First-principles data

Crystal	Symmetry	Case	measured	Method	Remark	Maximum zone-center phonon frequency (no LO-TO splitting) [cm-1]
CoNi3GeSi3	Pm	-	-	SevenNet-l3i5 (machine-learned potential)	without LO-TO splitting	374
Cu3In2AlO6	C2/m	-	-	SevenNet-0 (machine-learned potential)	without LO-TO splitting	665
tetragonal Al2NiRu	P4/mmm, No. 123	+2% equibiaxial strain in (001)	-	PBEsol	without LO-TO splitting	398
GeHfO4	P63mc	-	-	r2SCAN	without LO-TO splitting	1033
orthorhombic SnSi5	Amm2, No. 38	-	-	GFN1-xTB (tight binding)	without LO-TO splitting	483
hexagonal zinc telluride	P6_3mc, No. 186	-	ZnTe (zinc blende, F-43m): highest zone-centre phonon 177 cm⁻¹ (single crystal, 300 K, off-resonance Raman)	PET-MAD-S 1.6 (machine-learned potential)	without LO-TO splitting	180
orthorhombic calcium iodide	Pnnm, No. 58	+1.6% strain along the [010] axis, no transverse cell relaxation	-	r2SCAN	without LO-TO splitting	188
monoclinic lithium hafnate	C2/m, No. 12	(001)-plane biaxial strain: +3%, cell clamped out of plane	-	LDA	without LO-TO splitting	633
trigonal Cu3CdS4	P3m1, No. 156	-	-	LDA	without LO-TO splitting	355
alpha-PbO	P4/nmm	-	-	PBE+D3(BJ)	without LO-TO splitting	395
monoclinic Al2GaBN4	Cm, No. 8	-	-	PET-OMat-S (machine-learned potential)	without LO-TO splitting	819
rhombohedral In2CTe	R3m, No. 160	-2% equibiaxial strain in (0001)	-	PBE	without LO-TO splitting	475
Nb2S3Se	P3m1	-	-	PBE+D3(BJ)	without LO-TO splitting	387
NaLiV2O4	P-3m1	-	-	PET-MAD-S 1.6 (machine-learned potential)	without LO-TO splitting	747
rhombohedral ZnHgSSe	R3m, No. 160	-	-	Stillinger-Weber (force field)	without LO-TO splitting	425
cubic AlPd3	Pm-3m, No. 221	-	-	EAM (force field)	without LO-TO splitting	277